Simulation summary

1. theta-dinickel silicide (P6_3/mmc): r2SCAN formation energy per atom -0.47 eV per atom; vs measured: Ni2Si (Pnma): formation enthalpy = -140.7 kJ/mol (298 K)
2. Mg3TeSe2 (Cmcm): r²SCAN+rVV10 formation energy per atom -1.28 eV per atom
3. Cs18O4Te3 (P2_1/m): r²SCAN+rVV10 formation energy per atom -1.05 eV per atom
4. Y3TaPd12 (P4/mmm): r2SCAN formation energy per atom -0.79 eV per atom
5. K2AgSbTe3 (P2_13): r²SCAN+rVV10 formation energy per atom -0.62 eV per atom
6. GdCo3B2 (P6/mmm): r2SCAN formation energy per atom -0.37 eV per atom
7. Rb4Mg3Cl10 (I4/mmm): r²SCAN+rVV10 formation energy per atom -2.30 eV per atom
8. RuCd7As16 (I222): r²SCAN+rVV10 formation energy per atom -0.04 eV per atom
9. Mg21Al2O24 (C2/m): r2SCAN formation energy per atom -2.96 eV per atom
10. RhPdIn2 (Fm-3m): r²SCAN+rVV10 formation energy per atom -0.53 eV per atom
11. NaCu9 (P-3): r²SCAN+rVV10 formation energy per atom 0.07 eV per atom
12. bismuth sulfoiodide (P-3m1): r²SCAN+rVV10 formation energy per atom -0.46 eV per atom; vs measured: BiSI (Pnma): formation enthalpy = -121.2 kJ/mol (powder, 298 K, EMF with an ionic-liquid electrolyte)